## nickel titanium iridium oxide NiTiIrO6 (space group P312, #149)
r2SCAN+U results
density: 7.12 g/cm³
energy above competing phases: 106 meV/atom
states at Fermi level: 0.03 per eV per atom

## Lu2OCl (space group P-3m1, #164)
r2SCAN+rVV10 results
calculated band gap: 0.00 eV

## orthorhombic palladium disulfide
HSE06 results
calculated band gap: 0.86 eV
experiment: band gap 0.7 eV

## potassium cobalt oxide KCo2O4 (space group P2_1/m, #11)
r2SCAN+U results
density: 4.27 g/cm³